Crystal, Symmetry, System, Functional, Result, observed
ScBiO3, Cc, -0.75% strain applied along the [001] axis, MACE-MPA-0+D3(BJ) (machine-learned potential), elastic strain energy 0.413 meV/atom; uniaxial stress σ (positive in tension) -1.263 GPa, -
Sn3Ge2Si7, P3m1, +2% equibiaxial strain in (11-20), GGA-PBEsol, V/N 24.5 A^3/atom, -
Zr3TaGa2, P-3m1, on the lattice of Zr3TaSn2, r²SCAN, density of states N(E) averaged over approximately EF ± 0.2 eV 0.881 states/eV per atom, -
Pb3O4, Pbam, +1% equibiaxial strain in (001), GGA-PBEsol, V/N 16.9 A^3/atom, "unstrained Pb3O4 (P42/mbc): volume = 18.20 Å³/atom (293 K, diffraction)"